Calculated properties

With HSE06, we obtain for Al2In3SbSe6 (C2/m, No. 12) a computed VBM–CBM gap of 0.26 eV.

With HSE06, we obtain for AgTeF6 (Fm-3m, No. 225) ((111)-plane biaxial strain: +2.4%, cell clamped out of plane) a computed VBM–CBM gap of 0.00 eV.

Calculations on AlZnRhIr (F-43m, No. 216) (ε_biax = -1.6% in the (110) plane) with PBEsol+DMFT yield a computed VBM–CBM gap of 0.00 eV.

Calculations on NbTiHf2N4 (P2/m, No. 10) with TM yield a computed VBM–CBM gap of 0.00 eV.

Calculations on CdPb3Se4 (C2/m, No. 12) (ε_biax = -0.75% in the (010) plane) with HSE06 (remark: doubtful: the k-points may have missed a band edge, or a crossing of bands) yield a computed VBM–CBM gap of 1.28 eV.

With TASK, we obtain for GaInAg2Se4 (I-42m, No. 121) a computed VBM–CBM gap of 0.89 eV. In the lab, AgGa0.5In0.5Se2 (alloy, I-42d) shows a band gap of 1.4 eV (optical transmission edge).

Calculations on palmierite-type Nb2Ba3O8 (ε_biax = -1.6% in the (0001) plane) with HISS yield a computed VBM–CBM gap of 6.95 eV.

Calculations on Ni3Ge (I4/mmm, No. 139) with HISS yield a computed VBM–CBM gap of 0.00 eV.